[PBE] WMoN(110) slab (space group Imma, #74), d_slab = 4.5 Å: work function Φ = 4.16 eV
[PBEsol] B20 MnSi (space group P213), (001) surface, 9.1 Å film: electronic density of states near the Fermi level (within about 0.2 eV) = 0.575 states/eV per atom, spin polarization P close to the Fermi level = -36.32 %, largest atomic spin magnetic moment = 2.769 μ_B
[PBE+D3(BJ)] ordered SnS1.5Se0.5 (space group P3m1, #156), P-for-S substitution (site 3 of 3), 1 of 12 replaced (remark: doubtful: the moment doesn't fit the electron count, so bands are partly filled on this k-mesh): net magnetic moment of the simulation cell (spin only) = 0.561 μ_B, largest atomic spin magnetic moment = 0.127 μ_B
[LDA] Bi2Sb2S3Te3, Mg substituting for Bi in a sheet, 1 in 4 (remark: doubtful): work function Φ = 5.52 eV
[r²SCAN] Ge2Si5C5 (space group Cm): volume = 15.6 A^3/atom
[PBEsol] TiVSi4(010) slab (space group Amm2, #38), d_slab = 3.5 Å: surface energy σ = 2.30 J m-2
[PBE] Pt3Rh5 (space group I4/mmm, #139): volume = 14.6 A^3/atom
[PBEsol] ordered CuI0.25Cl0.75 (space group P-43m, #215): formation energy per atom = -0.37 eV atom⁻¹
[optB86b-vdW] CdI2-type vanadium(IV) telluride, 2D slab, 3-layer-thick film: net magnetization = 0.17 μB/atom
[HSE06] RuAs4(010) slab (space group P21/c, #14), d_slab = 7.6 Å: computed band gap Eg = 0.42 eV
[r²SCAN] ordered In0.5Ga0.5S0.5Se0.5 (space group R3m, #160) (remark: doubtful: it includes the strain energy of another functional's geometry): formation energy per atom = -0.67 eV atom⁻¹
[HSE06@PBE] MgZn2Se3 (space group Imm2, #44): computed minimum direct band gap = 2.675 eV
[HSEsol] TaAsP(110) slab (space group C2/m, #12), d_slab = 12.3 Å: computed band gap Eg = 0.00 eV
[PBEsol] ordered ScNbAl0.5Ga1.5Sb2 (space group Cm, #8): volume = 19.4 A^3/atom
[PBEsol] cubic SrF2 (space group Fm-3m): cell parameter a = 5.755 Å [measured: a = 5.81 Å (fluorite)]
[PBE] NbW (space group Cmmm, #65): electronic density of states near the Fermi level (within about 0.2 eV) = 0.675 states/eV per atom, ⟨vF⟩ = 7.002 10⁵ m/s
[r²SCAN] Ta3Al5 (space group P4/mmm), Si substituting for Al (next to 8 Al and 4 Ta), 10% Si: electronic density of states near the Fermi level (within about 0.4 eV) = 0.423 states/eV per atom
[PW91] zinc-blende cadmium monosulfide (space group F-43m, #216): computed band gap Eg = 1.01 eV [measured: band gap 2.42 eV (sphalerite, 298 K)]
[HSE06@PBE] ordered GaTe0.5Se0.5 (space group R3m, #160), 2D slab, 1 monolayer: computed minimum direct band gap = 1.988 eV [measured: GaTe0.5Se0.5 (alloy, monoclinic, C2/m): band gap 1.8 eV (nanostructure, photoluminescence)]
[PBE+D3(BJ)] zinc-blende ZnS (space group F-43m), (110) surface, 3.8 Å film: conduction band minimum below the vacuum level = 2.96 eV [measured: electron affinity 3.8 eV ((110) face, photoemission ionisation energy minus band gap)]
[PBEsol] Ti2CSi(100) slab (space group Imm2, #44), d_slab = 5.9 Å: work function Φ = 4.14 eV
[LDA] ordered Cd0.5Zn0.5Te (space group P3m1, #156), Mn-for-Zn substitution, +2% equibiaxial strain parallel to (0001), Mn doping level 25%: net magnetic moment of the simulation cell (spin only) = 5 μ_B, largest atomic spin magnetic moment = 4.150 μ_B
[r²SCAN] fcc aluminium, neutral H interstitial defect, 27-site supercell, all Δμ = 0 relative to the elemental phases (remark: doubtful): ΔEf = 0.91 eV
[PBEsol] rock-salt NaBr (space group Fm-3m), (110) surface, 6.3 Å film: conduction band minimum below the vacuum level = 2.31 eV [measured: NaBr (Fm-3m): electron affinity 0.4 eV (experimental parameter quoted from the review by Poole et al.)]
[PBEsol] TaVO5(010) slab (space group P21/m, #11), d_slab = 7.4 Å: computed band gap Eg = 1.66 eV
[PBEsol] NiAs-type vanadium monophosphide (space group P63/mmc, #194): cell parameter a = 3.085 Å, c-axis length = 6.254 Å, ρ = 5.279 g cm⁻³, mean NN distance = 2.370 Å, shortest interatomic distance = 2.370 Å [measured: a = 3.18, c = 6.22 Å (powder X-ray diffraction), density 4.7 g/cm³ (hexagonal)]
[PBEsol] YLuCl6, sheet: ionization energy = 8.29 eV
[PBE] MgGaN (space group P4/nmm): electronic density of states near the Fermi level (within about 0.2 eV) = 0.084 states/eV per atom
[HSE03] trigonal tellurium(0001) slab (space group P3121, #152), d_slab = 6.0 Å: computed minimum direct band gap = 1.319 eV [measured: bulk Te (hexagonal, P3121): band gap 0.32 eV (electrical conductivity)]
[LDA] CoAgAl2 (space group P4/mmm), (110) surface, 6.1 Å film (remark: doubtful: it includes the strain energy of another functional's geometry): surface energy σ = 1.89 J m-2
[PBE] InAl2P3, (010) film, about 12 Å thick ({110} on the underlying cubic axes), with N for the outermost P: conduction band minimum below the vacuum level = 4.27 eV
[optB88-vdW] ordered PtSTe0.75Se0.25, 2D slab (remark: doubtful: the cell and its end members may not have kept one structure): ΔE_mix vs. isostructural 2D PtSSe and 2D PtSTe = -0.983 meV/atom